DFT results

Calculations on Cr2NH (space group No. 194) with r²SCAN yield a volume of 7.4 Å³/atom.
Calculations on Ti2O3 (space group No. 12) with r²SCAN yield a volume of 10.5 Å³/atom. In experiments on Ti2O3 (R-3c), the volume is 10.53 Å³/atom (diffraction).
Calculations on Gd3RhIr2Sn3 (space group No. 189) with r²SCAN yield a volume of 21.3 Å³/atom.
Calculations on LiYSe2 (space group R-3m) with r2SCAN+D4 yield a volume of 22.9 Å³/atom.